DFT results

ordered In0.5GaAl0.5O3 (R3), under biaxial strain of -1.2% in the (0001) plane by DFT-PBEsol → frequency of the lowest Γ-point optical mode (negative values denote imaginary frequencies) 151.3 1/cm, direction-averaged optical dielectric constant 4.195, static refractive index n(0) averaged over directions 2.048, linear birefringence (e-ray index minus o-ray index) -0.013
MgTi2O4 (Fd-3m), -2.4% biaxial strain in the (001) plane, other dimensions held by DFT-PBEsol → D(E) averaged from about 0.4 eV below to about 0.4 eV above E_F 0.530 states/eV per atom, energy relative to the unstrained structure 16.76 meV per atom, avg. in-plane stress (+ = tension) -10.52 GPa
B5NP2As2 (R3m) by PET-OMAD-S (machine-learned potential) → elastic tensor component C44 105.4 GPa
Ag4AuCuSn2 (Amm2) by DFT-r2SCAN → V/N 18.2 Å3/atom
FeBrCl (P4/nmm) by SCAN → maximum local spin moment 3.620 μB
SrCd2Si2 (P-3m1), on the lattice of SrAl2Si2 by PW91 → D(E) averaged from about 0.2 eV below to about 0.2 eV above E_F 0.606 states/eV per atom
CSi5 (Cmc21) by DFT (LDA) → formation energy 0.30 eV atom⁻¹
SbAsSeTe2, two-dimensional crystal by DFT-PBEsol → E_vac − E_VBM 4.88 eV
Ca2TiMnO6 (Fm-3m) by DFT-PBEsol (remark: not the ground state; doubtful) → m_h* (harmonic average over directions) 2.578 m_0
ScRuFe2O6 (R3), sheared by +1.5% between the [0001] and [11-20] axes by SevenNet-l3i5 (machine-learned potential) → energy relative to the unstrained structure 0.372 meV per atom, shear stress τ 0.704 GPa
ordered Hf0.5Zr0.5SnS4, two-dimensional crystal by WC → calculated band gap 1.20 eV
ferroelectric LiTaO3 (R3c), -0.5% uniaxial strain along [11-20] by CHGNet 0.3.0 (machine-learned potential) → V/N 10.9 Å3/atom; vs expt.: unstrained LiTaO3 (R3c): volume 10.56 Å³/atom (diffraction)